| Crystal | Space group | Case | Theory | Remark | Result | experiment |
|---|---|---|---|---|---|---|
| tetragonal Pb2CuTeO6 | I4/m | +2% equibiaxial strain in (001), other strain components zero | r²SCAN | - | largest local magnetic moment (spin contribution) 0.682 μ_B; E_strained − E_unstrained 10.52 meV atom⁻¹; avg. in-plane stress (+ = tension) 6.207 GPa | - |
| rhombohedral MnSe | R-3m | - | GGA-PBE | - | largest local magnetic moment (spin contribution) 4.541 μ_B | - |
| tetragonal Ca2TiMnO6 | P4/mmm | 8 GPa | revPBE | not the ground state | largest local magnetic moment (spin contribution) 2.470 μ_B | - |
| CuCl2 | - | 2D sheet, uniaxial strain of +3% in the sheet plane, transverse to the shortest primitive vector, no Poisson relaxation | PBEsol+U | doubtful: it relaxed to a cell whose proportions differ from the given one's by over 8% | largest local magnetic moment (spin contribution) 0.556 μ_B; E_strained − E_unstrained 1.028 meV atom⁻¹; σ2D (uniaxial, tensile positive) 0.333 N/m | - |
| rhombohedral LaCo2BiO6 | R32 | keeping the LaTi2BiO6 lattice | HSE | - | largest local magnetic moment (spin contribution) 2.199 μ_B | - |
| hexagonal SrCr2Al9 | P6/mmm | - | GGA-PBE | - | largest local magnetic moment (spin contribution) 0.000 μ_B | - |
| hexagonal MnTe | P63/mmc | ε_[11-20] = -2%, uniaxial | HSEsol | not the ground state | largest local magnetic moment (spin contribution) 4.263 μ_B | MnTe (P63/mmc): ordered moment = 4.62 μB (for Mn, at 2 K, by neutron diffraction, on a single crystal) |
| monoclinic NaFeSn2O6 | C2/c | moments aligned ferromagnetically | GGA-PBE | - | largest local magnetic moment (spin contribution) 4.173 μ_B | - |
| orthorhombic Mg3FeSi2O8 | Pmc21 | +2% equibiaxial strain in (001), other strain components zero | GGA-PBEsol | - | largest local magnetic moment (spin contribution) 3.580 μ_B; E_strained − E_unstrained 8.119 meV atom⁻¹; avg. in-plane stress (+ = tension) 6.371 GPa | - |
| Rb2Mn3SnF12 | R-3m | - | PBE+U | - | largest local magnetic moment (spin contribution) 4.670 μ_B | - |
| tetragonal CsMnBi | P4/nmm | - | LAK | - | largest local magnetic moment (spin contribution) 4.374 μ_B | ordered moment = 4.33 μB (for Mn, at 8.5 K, by neutron diffraction, on a powder) |
| tetragonal YErV2O8 | I-4 | (001) plane strained biaxially by +3% | GGA-PBEsol | - | largest local magnetic moment (spin contribution) 2.859 μ_B; E_strained − E_unstrained 16.05 meV atom⁻¹; avg. in-plane stress (+ = tension) 7.239 GPa | - |